rhombohedral gallium aluminum phosphide (Ga2Al5P7) (R3m) was studied in DD-RSH-CAM+SOC, where its computed Eg (direct) equals 3.017 eV.
Within vdW-DF3-opt2, monoclinic Mg3Te2S (Cc) (at p = 0.5 GPa) is found to have a computed Eg (direct) of 2.279 eV.
Within DFT-HSE06, LaYV2O8 (I-4) (-3% biaxial strain in the (100) plane, other dimensions held) is found to have a computed Eg (direct) of 4.512 eV.
Within GFN1-xTB (tight binding), orthorhombic titanium oxide (TiO2) (Pna2_1) (+1% uniaxial deformation along [010]) is found to have a computed Eg (direct) of 3.159 eV. Experiment gives unstrained TiO2 (anatase, I41/amd) a smallest direct gap of 3.98 eV (experiment quoted from earlier work).